First-principles data

## cubic perovskite YAlO₃
optB88-vdW results
hole effective mass (harmonic mean over directions): 0.754 m_0
VRH shear modulus G: 145.4 GPa
E_Hill: 353.1 GPa
stiffness matrix element C11: 381.9 GPa
stiffness matrix element C12: 118.0 GPa

## V3InO6 (R3)
GGA-PBE results
maximum site-projected spin moment: 1.238 Bohr magnetons

## CuAu-ordered Ga₀.₅Al₀.₅As, uniaxial [100] strain of +3%, laterally clamped
MACE-MPA-0 (machine-learned potential) results
strain energy: 8.073 meV atom⁻¹
tension-positive uniaxial stress: 3.524 GPa

## InAlGaAs3 (Cm)
PET-MAD-S 1.6 (machine-learned potential) results
VRH shear modulus G: 34.71 GPa
E_Hill: 87.97 GPa
Poisson's ratio (Voigt–Reuss–Hill average): 0.267
empirically estimated Vickers hardness: 5.241 GPa
vL (polycrystal): 4.725 km s⁻¹
aggregate shear-wave velocity VS: 2.663 km s⁻¹

## CsCl-type LaHg (Pm-3m), +3% biaxial strain in the (001) plane
CHGNet 0.3.0 (machine-learned potential) results
strain energy: 1.816 meV atom⁻¹
average in-plane stress (tensile positive): 0.423 GPa

## Ge₂BiGaTe₅ (P3m1)
r2SCAN+rVV10 results
cell volume per atom: 29.1 Å³/atom

## α-Si₃N₄, -0.8% (0001) biaxial strain
GGA-PBEsol results
unit-cell parameter a: 7.709 Å
lattice constant c: 5.660 Å
density ρ: 3.199 g/cm^3
mean NN distance: 1.726 Å
shortest Si–X distance (X in the first shell): 1.722 Å
maximum distance from Si to its first-shell neighbors: 1.749 Å
expt.: unstrained Si3N4 (α, P31c): a = 7.748 Å (X-ray diffraction), density = 3.2 g/cm³ (ceramic, hot pressed)

## zinc-blende WN
GGA-PBE results
remark: doubtful: it includes the strain energy of another functional's geometry
formation energy from the elements: 0.19 eV/atom
expt.: WN (δ, WC-type, P-6m2): formation enthalpy = -24.5 kJ/mol (298 K)

## 6R-CaSi2 (R-3m)
r²SCAN results
cell volume per atom: 21.9 Å³/atom
expt.: CaSi2 (P-3m1): volume = 22.25 Å³/atom (diffraction)

## diamond-cubic Ge (Fd3̄m), P = 1.5 GPa
GW (G0W0 from PBE) results
calculated VBM–CBM gap: 0.87 eV

## ZnSnO₃ (R32)
r²SCAN results
calculated min. direct gap: 1.927 eV
expt.: ZnSnO3 (R-3): optical gap = 3.7 eV (at an unstated temperature, by optical absorption)

## Ru₂AsS (Pmm2), P = 5 GPa
GGA-PBE results
near-Fermi-level density of states (DOS, window half-width ≈ 0.2 eV): 0.500 states/eV per atom
⟨vF⟩: 3.798 10⁵ m/s

## ordered Sc₀.₇₅In₀.₂₅N (R3̄m)
GGA-PBEsol results
cell volume per atom: 11.5 Å³/atom

## AsAl₃B₂N₆ (P3m1)
PET-MAD-S 1.6 (machine-learned potential) results
lowest zone-center optical phonon frequency (negative if imaginary): 31.23 cm⁻¹

## Hg₃InGa₂C₃ (P6̄2m)
GGA-PBEsol results
remark: doubtful
near-Fermi-level density of states (DOS, window half-width ≈ 0.2 eV): 0.188 states/eV per atom

## SnReS₄, two-dimensional structure
PBEsol+SOC results
calculated VBM–CBM gap: 0.00 eV

## ordered Sc₀.₆Al₀.₄N (C2/m), under uniaxial strain of +1.5% in the [100] direction
GGA-PBEsol results
calculated VBM–CBM gap: 0.54 eV

## ordered GeS₀.₂₅Se₁.₇₅ (C2)
PET-OMat-S+D3(BJ) (machine-learned potential) results
remark: doubtful: it relaxed to a cell whose proportions differ from the given one's by over 8%; without LO-TO splitting
highest optical phonon frequency at Γ: 352 cm⁻¹

## CaCuSe2 (P4/mmm)
SevenNet-0 (machine-learned potential) results
remark: without LO-TO splitting
highest optical phonon frequency at Γ: 172 cm⁻¹

## MgGe₂PbO₅ (P3m1)
SevenNet-l3i5 (machine-learned potential) results
remark: doubtful: it includes the strain energy of another functional's geometry
formation energy from the elements: -1.10 eV/atom

## SnTeO4 (Cmmm), at 5 GPa
DFT-LDA results
calculated min. direct gap: 1.829 eV

## In₄GaP₄As (Cm)
GGA-PBEsol results
electron band mass: 0.04 m_0

## double perovskite Ba₂CaIrO₆, under uniaxial strain of +1.6% in the [001] direction
GGA-PBE results
remark: not the ground state
cell volume per atom: 15.2 Å³/atom
expt.: unstrained Ba2CaIrO6 (Fm-3m): volume = 14.63 Å³/atom (298 K, diffraction)

## cubic BaSnO₃ (Pm3̄m), under uniaxial strain of +0.5% in the [111] direction
vdW-DF2 results
cell volume per atom: 15.9 Å³/atom
expt.: unstrained BaSnO3 (Pm-3m): volume = 13.87 Å³/atom (diffraction)

## TiO₂ (Fm3̄m), fixed ZrO₂ cell
GGA-PBE results
hole effective mass (harmonic mean over directions): 0.571 m_0
expt.: unstrained TiO2 (anatase, I41/amd): hole mass = 0.8 m_e

## CV₂ (P3̄m1), (0001)-plane biaxial strain: +2.25%, cell clamped out of plane
GGA-PBEsol results
lowest zone-center optical phonon frequency (negative if imaginary): 214.0 cm⁻¹

## Hf₃Si₃As₈ (C2)
PET-OMat-S+D3(BJ) (machine-learned potential) results
remark: without LO-TO splitting
highest optical phonon frequency at Γ: 354 cm⁻¹

## InGa₂As₃ (Imm2), under uniaxial strain of +4.5% in the [001] direction
GGA-PBE results
remark: without LO-TO splitting
highest optical phonon frequency at Γ: 240 cm⁻¹

## SnGe₅Se₂Te₄ (Cm), under uniaxial strain of +2% in the [001] direction
DFT-LDA results
remark: doubtful: the gap is so narrow that the bands may be inverted
hole effective mass (harmonic mean over directions): 0.139 m_0

## 1T-HfSe₂
PBE+D3(BJ) results
cell volume per atom: 24.2 Å³/atom

## AlN, two-dimensional structure
revPBE+D3 results
E_vac − E_CBM: 1.72 eV

## TaNbCN (Pm), (001)-plane biaxial strain: +2%, cell clamped out of plane
GGA-PBEsol results
near-Fermi-level density of states (DOS, window half-width ≈ 0.2 eV): 0.565 states/eV per atom
strain energy: 21.48 meV atom⁻¹
average in-plane stress (tensile positive): 15.17 GPa